Volume: theory against experiment

KB21H18 (C2): expt.: 9.38 Å³/atom (diffraction) | calculated: r2SCAN 9.41 Å³/atom
wülfingite (Zn(OH)2): expt.: 10.69 Å³/atom (diffraction) | calculated: r2SCAN 10.46 Å³/atom; PBE 10.82 Å³/atom; r²SCAN+rVV10 10.28 Å³/atom
C6H8Ag5N3O11S2 (C2/m): expt.: 11.37 Å³/atom (295 K, diffraction) | calculated: r²SCAN+rVV10 10.73 Å³/atom
C5H6O2S3Se (P21/c): expt.: 12.50 Å³/atom (diffraction) | calculated: r²SCAN+rVV10 11.97 Å³/atom
C5H6O4S3 (C2/c): expt.: 11.83 Å³/atom (293 K, diffraction) | calculated: r²SCAN+rVV10 11.21 Å³/atom
Ag7CuAs4O14Cl (Cc): expt.: 14.18 Å³/atom (diffraction) | calculated: r2SCAN 14.15 Å³/atom
antifluorite K2PtCl6: expt.: 25.08 Å³/atom (22 K, diffraction); 24.95 Å³/atom (8 K, diffraction) | calculated: PBEsol 25.44 Å³/atom; LDA 23.03 Å³/atom; r2SCAN 26.01 Å³/atom
NH4ReO4 (I41/a): expt.: 11.16 Å³/atom (20 K, diffraction); 11.16 Å³/atom (40 K, diffraction) | calculated: PBE 12.46 Å³/atom